Simulation summary

Compound  Symmetry  Case  experiment  Theory  Remark  Result
ordered W0.25Mo0.75STe  Pm, #6  tantalum at the molybdenum position (Ta_{Mo}) (site 3 of 3), 1 in 6  -  r²SCAN+rVV10  -  theoretical largest Eg near the Fermi energy 0.557 eV; theoretical E_gap (HOMO-LUMO) 0.000 eV
ordered In0.5Ga0.5N  P3m1, #156  under +2.4% of biaxial strain in the (0001) plane (on the ordered crystal's own axes)  In0.5Ga0.5N (alloy, wurtzite, P63mc): band gap 1.75 eV (film, 295 K, optical absorption)  PBE0  -  theoretical largest Eg near the Fermi energy 2.079 eV; theoretical E_gap (HOMO-LUMO) 2.079 eV
ordered CdS0.75Se0.25  P3m1, #156  neutral sulfur vacancy (V_{S}) (site 3 of 3), 32-atom cell  -  PBE+D2  -  theoretical largest Eg near the Fermi energy 1.194 eV; theoretical E_gap (HOMO-LUMO) 1.194 eV
ordered Sn1.5Si1.5N4  P-6, #174  bismuth at the silicon position (Bi_{Si}), 1 in 6  -  DFT (r2SCAN)  doubtful  theoretical largest Eg near the Fermi energy 0.328 eV